Simulation summary

With r2SCAN, we obtain for telluropalladinite (Pd9Te4) an E_form of -0.32 eV atom⁻¹.
With r2SCAN, we obtain for a substitutionally disordered alloy of Pd0.733Cu0.267RhO2 (R-3m, #166) an E_form of -0.74 eV atom⁻¹.
With r2SCAN, we obtain for B2 YbCd an E_form of -0.41 eV atom⁻¹.
Calculations on a substitutionally disordered alloy of MgSiAs0.233P1.767 (I-42d, #122) with r2SCAN yield an E_form of -0.51 eV atom⁻¹.
With r2SCAN, we obtain for a substitutionally disordered alloy of CuGa0.625Al0.375Se2 (I-42d, #122) an E_form of -0.64 eV atom⁻¹.
Calculations on TlLaGeSe4 (Pbca) with r²SCAN+rVV10 yield an E_form of -1.13 eV atom⁻¹.
Calculations on a substitutionally disordered alloy of Sr0.8Ca0.2Ni4O8 (R-3m, #166) with r²SCAN+U yield an E_form of -1.26 eV atom⁻¹.
Calculations on a substitutionally disordered alloy of Ba2VAsO7 (P-1, #2) with r2SCAN yield an E_form of -2.67 eV atom⁻¹.
With r2SCAN, we obtain for Ag2BeGeS4 (I-4, #82) an E_form of -0.53 eV atom⁻¹.
With r²SCAN+rVV10, we obtain for HfS3 (P21/m, #11) an E_form of -1.39 eV atom⁻¹.
Calculations on BaLaGa (P4/nmm) with r²SCAN+rVV10 yield an E_form of -0.40 eV atom⁻¹.
With r²SCAN+rVV10, we obtain for RhSeI (P21/m, #11) an E_form of -0.42 eV atom⁻¹.
With r2SCAN, we obtain for a substitutionally disordered alloy of Y5Ge1.5Si1.5 (P63/mcm, #193) an E_form of -0.86 eV atom⁻¹.
With r²SCAN+rVV10, we obtain for PdAlTe4 (C2/m) an E_form of -0.34 eV atom⁻¹.
Calculations on a substitutionally disordered alloy of AgAl0.1Ga0.9O2 (R-3m, #166) with r2SCAN yield an E_form of -1.50 eV atom⁻¹.
Calculations on a substitutionally disordered alloy of CaCu3Mn2Ti2O12 (Im-3, #204) with r²SCAN+U yield an E_form of -2.16 eV atom⁻¹.
Calculations on a substitutionally disordered alloy of CuGa0.25In0.75Se2 (I-42d, #122) with r2SCAN yield an E_form of -0.56 eV atom⁻¹.
With r2SCAN, we obtain for Ir2O5 (C2/c, #15) an E_form of -0.75 eV atom⁻¹.
With r2SCAN, we obtain for a random alloy of Co2Fe0.5Hf0.5Al (Fm-3m) an E_form of -0.43 eV atom⁻¹.
With r2SCAN, we obtain for a random alloy of Ti0.5Zn0.5NiSb (F-43m) an E_form of -0.46 eV atom⁻¹.
Calculations on cubic perovskite BaTiO3 with r2SCAN yield an E_form of -3.40 eV atom⁻¹. As measured, BaTiO3 (P4mm) has a formation enthalpy of -1660 kJ/mol, or -3.441 eV/atom (298 K, Barin's thermochemical tables).
With r2SCAN, we obtain for La2Ni4GaSb3 (P-4m2) an E_form of -0.75 eV atom⁻¹.
With r2SCAN, we obtain for Ba2YAg5S6 (C2/m, #12) an E_form of -1.24 eV atom⁻¹.
With r2SCAN, we obtain for ScRuGe (P-62m) an E_form of -0.85 eV atom⁻¹.